## GaAl5PSb4As (Pm), +1.5% biaxial strain in the (100) plane, other dimensions held
PBE results
mean distance to the nearest neighbour: 2.572 Å
shortest distance from Al to its first shell of neighbours: 2.460 Å
longest distance from Al to its first shell of neighbours: 2.745 Å

## CdHgSTe (P3m1), -0.5% uniaxial strain along [0001]
PBE0 results
calculated smallest direct gap: 0.492 eV

## Bi2SSeTe, sheet, +1.5% biaxial strain in its plane
PBE+D3 results
remark: doubtful
ionization potential: 6.22 eV

## Pt3PdGeSi3 (Pm), -0.5% biaxial strain in the (100) plane
PET-OMAD-S (machine-learned potential) results
volume: 15.0 Å³/atom

## Mn3S2Se (I-4m2)
PBE results
remark: not the ground state; doubtful
formation energy: -0.45 eV/atom

## hexagonal W2TaN3 (P-6m2, no. 187)
SevenNet-0 (machine-learned potential) results
shear modulus (Hill average): 93.91 GPa
Young's modulus (Hill average): 259.7 GPa
elastic constant C11: 511.1 GPa
elastic constant C12: 329.3 GPa
elastic constant C13: 203.4 GPa
elastic constant C33: 848.2 GPa

## Pt3NiGe2Si2 (Pm)
vdW-DF-cx results
density of states within about 0.4 eV of the Fermi level: 0.289 states/eV per atom

## rock salt TiN (Fm-3m, no. 225), -3.6% [111] uniaxial strain
PBE results
lattice constant a: 4.225 Å
density: 5.457 g/cm³
mean distance to the nearest neighbour: 2.113 Å
shortest distance from Ti to its first shell of neighbours: 2.113 Å
longest distance from Ti to its first shell of neighbours: 2.113 Å
mean transverse strain: 0.977 %
measured: unstrained TiN (NaCl type, Fm-3m): a = 4.235 Å; unstrained TiN (face-centred cubic, Fm-3m): density = 5.43 g/cm³

## monoclinic MoV3O8 (C2/m, no. 12)
r2SCAN results
volume: 10.2 Å³/atom

## rhombohedral InAlO3 (R3c, no. 161), +0.75% (0001) biaxial strain
PBEsol results
lattice constant a: 5.189 Å
lattice constant c: 13.27 Å
density: 6.114 g/cm³
mean distance to the nearest neighbour: 1.943 Å
shortest distance from O to its first shell of neighbours: 1.901 Å
longest distance from O to its first shell of neighbours: 2.292 Å

## tetragonal ordered Ga0.5Al0.5P (P-4m2, no. 115)
PBE results
volume: 20.9 Å³/atom

## Mo2SSe3, sheet, +1.6% uniaxial strain along a shortest lattice vector
HSE06@PBE results
calculated smallest direct gap: 2.066 eV

## Hg2AuBi (F-43m)
PBE results
lowest optical phonon at the zone centre (negative if imaginary): 39.86 cm⁻¹

## monoclinic ScGaSi2O7 (C2, no. 5)
PBE results
remark: doubtful: it includes the strain energy of another functional's geometry
formation energy: -2.69 eV/atom

## KLiNb2O6 (R3m), +0.8% biaxial strain in the (0001) plane
r2SCAN results
electron effective mass: 1.89 m_e

## rhombohedral Al4Ge (R-3m, no. 166)
r2SCAN results
remark: doubtful
hole mass (harmonic mean over directions): 0.273 m_e

## trigonal ordered ZnSe0.5Te0.5 (P3m1, no. 156)
revPBE results
hole mass (harmonic mean over directions): 0.221 m_e

## zinc blende BP
PBE+D3(BJ) results
mean electronic relative permittivity: 9.181
measured: electronic permittivity = 7.8 (300 K)

## hexagonal Zn3SeTe2 (P6_3mc, no. 186)
PBE results
density: 5.327 g/cm³
mean distance to the nearest neighbour: 2.580 Å
lattice constant a: 4.264 Å
lattice constant c: 21.00 Å
mean distance from the Zn site to its 4 nearest neighbours: 2.617 Å

## rock salt YN (Fm-3m, no. 225)
LDA results
shear modulus (Hill average): 135.6 GPa
Young's modulus (Hill average): 325.1 GPa
elastic constant C11: 368.9 GPa
elastic constant C12: 85.40 GPa
elastic constant C44: 131.7 GPa
Poisson's ratio (Hill average): 0.199

## rhombohedral HfWCN (R3m, no. 160), pressure: 10 GPa
PBE results
change in volume: -3.089 %

## cubic SrPbO3 (Pm-3m, no. 221)
r2SCAN results
volume: 15.2 Å³/atom
measured: SrPbO3 (Pnma): volume = 14.54 Å³/atom (diffraction)

## Ga4TeSeS2, isolated sheet, biaxial in-plane strain ε = +2%
r2SCAN results
remark: doubtful
ionization potential: 6.10 eV

## hexagonal SnMoS4 (P-6m2, no. 187), +3% [0001] uniaxial strain
GW (G₀W₀@PBE) results
calculated band gap: 0.49 eV